Computed values

When a (010)-oriented surface of monoclinic La2ScInO6 [P2_1/c, No. 14] (8.5 Å film) is calculated with r2SCAN+D3(BJ)-ATM, the E_vac − E_VBM is 5.88 eV.
We ran HSE on an As substitutional on S (As(S)) (site 2 of 3) in orthorhombic copper cadmium germanium sulfide (1 in 16) and found that its calculated largest Eg near the Fermi energy is 1.277 eV and its calculated gap between the highest occupied and lowest unoccupied levels is 0.000 eV. In experiments on undoped Cu2CdGeS4 (orthorhombic wurtzite-like, Pmn21), the band gap is 2.05 eV (quoted from earlier experiment).
We ran DFT-LDA on a Pb substitutional on Al (Pb(Al)) in cubic Cs2LiAlCl6 [Fm-3m, No. 225] (1 in 4) (remark: doubtful: the moment doesn't fit the electron count, so bands are partly filled on this k-mesh) and found that its calculated largest Eg near the Fermi energy is 3.898 eV and its calculated gap between the highest occupied and lowest unoccupied levels is 0.000 eV.
When Ga substituting for Si in Cu2MnSiSe4 [Pmn21] (1 in 4) is calculated with HSE, the calculated largest Eg near the Fermi energy is 1.675 eV, the calculated gap between the highest occupied and lowest unoccupied levels is 0.000 eV, the total magnetic moment per cell is 19 Bohr magnetons and the highest spin magnetic moment among all atomic sites is 4.468 Bohr magnetons.
We ran r2SCAN+rVV10 on cubic ReSeTe [F-43m, No. 216] and found that its harmonic mean of the directional hole effective masses is 0.416 m₀.
When Zr2CoSi [Pmc21] is calculated with GGA-PBEsol, the minimum optical phonon frequency ω_min at the Γ point (imaginary modes negative) is 74.43 1/cm.
When Fe4Pt3CuNi [Cm] is calculated with BEEF-vdW, the D(E) averaged from about 0.4 eV below to about 0.4 eV above EF is 0.773 states/eV per atom, the spin polarisation in the vicinity of the Fermi level is -49.82 % and the highest spin magnetic moment among all atomic sites is 2.822 Bohr magnetons.
We ran HSE on the (110) surface of Rb2KRhF6 [Fm-3m] (12.6 Å film) and found that its E_vac − E_VBM is 5.96 eV.
When orthorhombic La3Pd4Ga4 [Immm, No. 71] is calculated with r²SCAN, the ΔEf is -0.87 eV atom⁻¹.
We ran DFT-LDA on an ultrathin sheet of AlBiSe and found that its electron affinity (EA) is 3.61 eV.
We ran MACE-MPA-0+D3(BJ) (machine-learned potential) on a (11-20)-oriented surface of rhombohedral calcium zirconate (CaZrO3) [R3c, No. 161] (11.3 Å film) and found that its γ_surf is 1.42 J/m2.
We ran PET-OMAD-S (machine-learned potential) on orthorhombic Cs2PdS2 [Cmc2_1, No. 36] (remark: without LO-TO splitting) and found that its ω_max(Γ) is 315 1/cm.